When Ni3Fe (Pm-3m) is measured, the volume is 11.14 Å³/atom (diffraction). At the GGA-PBEsol level, Ni3Fe (space group Pmmn) shows a volume of 11 Å³ per atom. According to HSE, MgGeAs2 (space group P3m1) has a calculated VBM–CBM gap of 0.0 eV. In the lab, Fe3Ge (Fm-3m) shows a saturation moment per atom of 1.323 μB (saturation magnetisation). At the RPBE level, Fe3Ge (space group Fm-3m) shows a net magnetization of 1.5 μ_B/atom. According to PBE+D3(BJ), WZrS2Te2 (space group Pm) (+2.4% axial strain along [010] at fixed cross-section) has a N(E) within ~0.4 eV of E_F of 0.335 states/eV per atom, a ΔE vs. the undeformed cell of 4.276 meV per atom and a uniaxial stress σ (positive in tension) of 2.396 GPa. At the LDA level, Fe3Co3Pt2 (space group Pmmm) (+2.25% axial strain along [100] at fixed cross-section) shows a net magnetization of 1.6 μ_B/atom. According to GGA-PBE, defect chalcopyrite CdGa2Te4 has a calculated VBM–CBM gap of 1.2 eV. According to GGA-PBEsol, ordered InP0.75As0.25 (space group Cm) has a volume of 26 Å³ per atom. According to MACE-MPA-0 (machine-learned potential), SrSnTi2O6 (space group P4mm) (remark: doubtful: it relaxed to a cell whose proportions differ from the given one's by over 8%; without LO-TO splitting) has an ω_max(Γ) of 851 1/cm. According to GGA-PBE, Ag2CuSn (space group Pmm2) (at 5 GPa) has a lattice parameter along the a axis of 4.641 angstrom, a length of lattice vector b of 5.881 angstrom, a c-axis lattice parameter of 4.990 angstrom, a density ρ of 9.704 g/cc, an average nearest-neighbour interatomic distance of 2.834 angstrom and a shortest Ag nearest-neighbour distance of 2.816 angstrom. According to PET-MAD-S 1.6 (machine-learned potential), InGaAs2 (space group P3m1) (+0.75% biaxial strain in the (11-20) plane) has a lowest zone-centre optic mode frequency (negative when imaginary) of 54.80 1/cm. At the PBE+D3(BJ) level, NbWS3Te (space group P3m1) (+3% (0001) biaxial strain) shows a N(E) within ~0.2 eV of E_F of 0.754 states/eV per atom, a ΔE vs. the undeformed cell of 5.817 meV per atom and a mean in-plane stress (negative in compression) of 2.397 GPa. According to PBE+D3(BJ), Ga5AlP4As2 (space group Cm) (-3% (100) biaxial strain) has a calculated VBM–CBM gap of 1.1 eV. According to GGA-PBEsol, AlNi (space group P4/mmm) (lattice parameters set to AlCu values) has a transverse sound velocity v_t of the polycrystalline aggregate of 3.120 km s⁻¹ and a Debye temperature derived from elastic moduli of 440.9 K. At the GGA-PBEsol level, hexagonal InGaO3 (space group P63/mmc) (under uniaxial strain of -1.5% in the [0001] direction) (remark: without LO-TO splitting) shows an ω_max(Γ) of 667 1/cm. Measurements on ZnIn2Se4 (I-4) find a = 5.71 Å and a density of 5.44 g/cm³ (defect chalcopyrite). According to GGA-PBEsol, defect chalcopyrite ZnIn2Se4 has a lattice parameter along the a axis of 5.668 angstrom, a c-axis lattice parameter of 11.48 angstrom, a density ρ of 5.501 g/cc and an average nearest-neighbour interatomic distance of 2.499 angstrom. At the r2SCAN+rVV10 level, ScNb2VB4 (space group P1) (P1 order with 50% unlike pairs) shows a N(E) within ~0.4 eV of E_F of 0.390 states/eV per atom and an energy relative to the ordered Amm2 structure of -20.03 meV per atom.